DFT results

Compound, Space group, System, measured, Functional, Remark, Result
MoCrSb4, P2/m, -1.5% biaxial strain in the (001) plane, -, DFT-PBEsol, -, "density of states within about 0.4 eV of the Fermi level 0.798 states/eV per atom; largest spin moment on one atom 2.472 μB; energy relative to the unstrained cell 5.239 meV/atom; mean in-plane stress, positive in tension -2.410 GPa"
NbWTe3S, -, ultrathin sheet, -, DFT-PBEsol, -, density of states within about 0.2 eV of the Fermi level 0.830 states/eV per atom
rhombohedral GaAlPSb, No. 160, under biaxial strain of -1.5% in the (0001) plane, -, DFT-PBEsol, -, "energy relative to the unstrained cell 4.585 meV/atom; mean in-plane stress, positive in tension -2.065 GPa"
Y-123 (YBa2Cu3O7), -, uniaxially strained by +2% along [100], unstrained YBa2Cu3O7 (Pmmm): volume 13.33 Å³/atom (diffraction), PET-MAD-S 1.6 (machine-learned potential), -, volume 13.3 Å³/atom
monoclinic potassium hafnium fluoride (K2HfF6), No. 15, under biaxial strain of +1% in the (001) plane, -, DFT-PBEsol, doubtful, electron effective mass 2.21 m_e
orthorhombic Rb2YTe2F, No. 65, -, -, PET-MAD-S 1.6 (machine-learned potential), -, shear modulus (Hill average) 13.37 GPa; Young's modulus (Hill average) 35.69 GPa; Poisson's ratio (Hill average) 0.335; longitudinal speed of sound in a polycrystal 3.484 km/s; transverse speed of sound in a polycrystal 1.738 km/s; elastic Debye temperature 180.3 K
monoclinic SnGe2Se3, No. 12, under biaxial strain of +0.75% in the (010) plane, -, DFT-PBE, -, "energy relative to the unstrained cell 0.840 meV/atom; mean in-plane stress, positive in tension 0.714 GPa"
orthorhombic MgCdZnO3, No. 36, -, -, DFT-PBEsol, -, formation energy -1.73 eV/atom
rhombohedral Sn2CGe, No. 160, uniaxially strained by +1% along [1-100], -, DFT (LDA), -, calculated band gap 0.00 eV
cubic potassium cadmium trifluoride (KCdF3), No. 221, same cell size and shape as KZnF3, -, PBEsol+D3(BJ), -, electron effective mass 0.45 m_e
Li2CuAs, Fm-3m, -, -, HSE06+D3(BJ), -, calculated band gap 0.00 eV
hexagonal WMoN2F2, No. 187, -, -, PBE+D3(BJ), -, density of states within about 0.2 eV of the Fermi level 1.248 states/eV per atom
monoclinic TiTaMo4, No. 10, under biaxial strain of -1.5% in the (001) plane, -, DFT (LDA), -, "density of states within about 0.2 eV of the Fermi level 0.735 states/eV per atom; energy relative to the unstrained cell 7.560 meV/atom; mean in-plane stress, positive in tension -5.323 GPa"
rhombohedral BaAl2PbO6, No. 155, P = 12 GPa, -, PBEsol+D3(BJ), -, calculated band gap 0.00 eV
trigonal Cd3SeTe2, No. 156, -, -, PBEsol+D3, -, elastic constant C33 71.64 GPa; elastic constant C44 10.32 GPa; Poisson's ratio (Hill average) 0.386; longitudinal speed of sound in a polycrystal 3.320 km/s; transverse speed of sound in a polycrystal 1.432 km/s; elastic Debye temperature 152.8 K
monoclinic GeSi11, No. 8, under biaxial strain of -2.4% in the (001) plane, -, DFT-PBEsol, -, "energy relative to the unstrained cell 13.86 meV/atom; mean in-plane stress, positive in tension -4.659 GPa"
rhombohedral PbCd3Te4, No. 160, -, -, DFT-PBE, -, calculated band gap 0.88 eV
moissanite-6H (carborundum), -, uniaxially strained by -1.5% along [0001], "unstrained SiC (6-layer polytype, P63mc): volume 10.36 Å³/atom (diffraction)", PET-OMat-S (machine-learned potential), -, volume 10.4 Å³/atom
C, Ia-3, "+2.4% biaxial strain in the (110) plane, other dimensions held", "unstrained C (diamond, Fd-3m): band gap 5.47 eV", DFT (LDA), -, calculated band gap 2.58 eV
monoclinic PdPt3Ge2Si2, No. 6, under biaxial strain of -2.4% in the (001) plane, -, DFT (LDA), -, density of states within about 0.2 eV of the Fermi level 0.289 states/eV per atom
Li2O, Fm-3m, +2.4% biaxial strain in the (001) plane, unstrained Li2O (Fm-3m): volume 8.18 Å³/atom (diffraction), rigid-ion Morse (force field), -, volume 8.4 Å³/atom
rhombohedral Hf2AuAl3, No. 166, under biaxial strain of +1.2% in the (11-20) plane, -, DFT (LDA), -, calculated band gap 0.00 eV
tetragonal AuZn2, No. 139, uniaxially strained by +2.25% along [110], -, DFT-PBEsol, -, lattice constant a 3.325 Å; lattice constant c 8.195 Å; density 12.02 g/cm³; mean distance to the nearest neighbour 2.680 Å; shortest distance from Au to its first shell of neighbours 2.695 Å; longest distance from Au to its first shell of neighbours 2.758 Å
triclinic ruthenium tetraphosphide, -, -, volume 15.44 Å³/atom (diffraction), DFT-PBEsol, -, volume 15.3 Å³/atom